Compound  Symmetry  System  Method  Remark  Result  observed
NbMo₂  P3̄m1, no. 164  -  PBEsol  -  density ρ 9.881 g/cm³; mean distance to the closest neighbouring atom 2.735 Å; lattice parameter a 4.469 Å; lattice parameter c 2.768 Å; average nearest-neighbor distance at the 8-coordinate Mo site 2.745 Å  -
Ti₂S₃O  Amm2, no. 38  -  PBEsol  -  longest center-to-vertex distance in the O coordination polyhedron 2.038 Å  -
AuMn  Pm3̄m, no. 221  -  PW91  not the ground state  density of states within about 0.2 eV of the Fermi energy 0.659 states/eV per atom; average v_F 5.629 10⁵ m/s; spin polarisation near the Fermi level -50.08 %; max. atomic spin moment m_s 3.832 μ_B; direction-averaged Drude plasma frequency 6.912 eV; ρ_0λ averaged over transport directions 8.216 10⁻¹⁶ Ω m²  AuMn (phase not stated): ordered moment 4.6 μB (for Mn, neutron diffraction)
ZrSSe  P3m1, no. 156  -  PBE+D3(BJ)  -  modulus of rigidity (Hill average) 27.49 GPa; aggregate Young's modulus Y (VRH) 66.75 GPa; C11 125.3 GPa; C12 25.32 GPa; C13 9.85 GPa  -
Li₂HgPb  P6₃/mmc, no. 194  -  PBE  -  heat of formation -0.2 eV/atom  -
willemite-II silicon nitride  -  -0.5% (001) biaxial strain  PBEsol  -  atomic volume 10 Å^3/atom  unstrained Si3N4 (P63/m): volume 10.39 Å³/atom (200 K, diffraction)
CdSnSe₂  P4mm, no. 99  in the CdSnS₂ lattice  rev-vdW-DF2  -  density of states within about 0.2 eV of the Fermi energy 0.321 states/eV per atom; average v_F 4.048 10⁵ m/s  -
zircon thorium germanate  -  -2% uniaxial strain parallel to [100]  SevenNet-0 (machine-learned potential)  -  strain energy 4.196 meV per atom; uniaxial stress (tension positive) -4.619 GPa  -
MnCo₂P₂O₈  P2₁/c, no. 14  -  PBE+U  -  atomic volume 12 Å^3/atom  -
27R-silicon carbide  -  +1% (0001) biaxial strain  LAK  -  directionally averaged hole effective mass (harmonic mean) 0.595 m₀  unstrained SiC (4H, P63mc): hole mass 1 m_e (300 K)
MgCdCr₃O₈  P6₃mc, no. 186  -  PBE+U  -  lattice parameter a 5.917 Å; lattice parameter c 10.03 Å  -
In2GaAlO6  R3  -  PBE  -  average electron effective mass 0.23 m₀  -
InBPSb  Pmm2  -  PBEsol  -  atomic volume 21 Å^3/atom  -
HfTiS₄  P4̄m2, no. 115  -  PET-OMat-S (machine-learned potential)  -  atomic volume 20 Å^3/atom  -
MgSn₃Zn₂O₆  Pm, no. 6  -  MACE-MPA-0+D3(BJ) (machine-learned potential)  -  atomic volume 15 Å^3/atom  -
CdI2-type cobalt(II) bromide  -  -  vdW-DF2  -  atomic volume 27 Å^3/atom  -
ScPb2TaO6  Amm2  +0.5% uniaxial strain along [001]  PBEsol0  -  computed band-gap energy 4.5 eV  -
tetragonal LaC2  I4/mmm  -  r2SCAN  -  atomic volume 17 Å^3/atom  volume 16.95 Å³/atom (diffraction)
TaNb₂N₃  P6̄m2, no. 187  -  r2SCAN  -  density of states within about 0.2 eV of the Fermi energy 0.065 states/eV per atom  -
cubic cesium cadmium chloride  -  +1% (001) biaxial strain  PBE0@PBE  -  computed band-gap energy 3.8 eV  unstrained CsCdCl3 (P63/mmc): optical gap 4.75 eV (optical absorption)
CsCl-type RuGa  -  -  PET-OMat-S (machine-learned potential)  -  atomic volume 14 Å^3/atom  volume 13.64 Å³/atom (diffraction)
SbGaNAs  Pm, no. 6  -  PBE  -  density of states within about 0.4 eV of the Fermi energy 0.215 states/eV per atom  -
TaNbP2  Pm  -  PET-OMAD-S (machine-learned potential)  -  atomic volume 18 Å^3/atom  -
ZrSnS₄  -  two-dimensional (2D) nanosheet, in-plane strain: +1%, biaxial  HSE06@PBE  -  ionization potential 7.2 eV  -